Computed values

## Cd2P3I in C2/c
HSE06@PBE results
calculated band gap: 1.71 eV
experiment: band gap 1.74 eV (powder)

## YRu2Si2 in No. 139, Ce_Y, 1 in 5
r²SCAN+SOC results
near-Fermi-level density of states (DOS, window half-width ≈ 0.4 eV): 0.634 states/eV per atom

## In2SeS in No. 8
r²SCAN+D3(BJ) results
cell parameter a: 11.61 Å
lattice parameter b: 4.025 Å
lattice parameter c: 4.643 Å
density ρ: 5.567 g/cc
mean nearest-neighbour distance: 2.591 Å
conventional-cell β: 110.4 deg

## Ge5STe4 in No. 8, (010) surface plane, 6.2 Å film
DFT (PBE) results
mean nearest-neighbour distance: 2.613 Å
extent of the slab's atomic coordinates along the surface normal: 4.187 Å
min. internuclear distance: 2.238 Å

## CoNi2Cu2 in I4/mmm, (110) surface, 3.5 Å film
EAM (force field) results
surface energy: 1.81 J/m2

## BeSnAs2 in R3m, (11-20) surface, 5.9 Å film
DFT-LDA results
mean nearest-neighbour distance: 2.318 Å
extent of the slab's atomic coordinates along the surface normal: 4.535 Å
min. internuclear distance: 2.190 Å

## Ta3Nb in No. 65, (010) surface plane, 4.7 Å film
DFT (PBE) results
work function φ: 4.53 eV

## Al3GaAs4 in No. 215
mBJ results
m_h* (harmonic average over directions): 0.276 m_0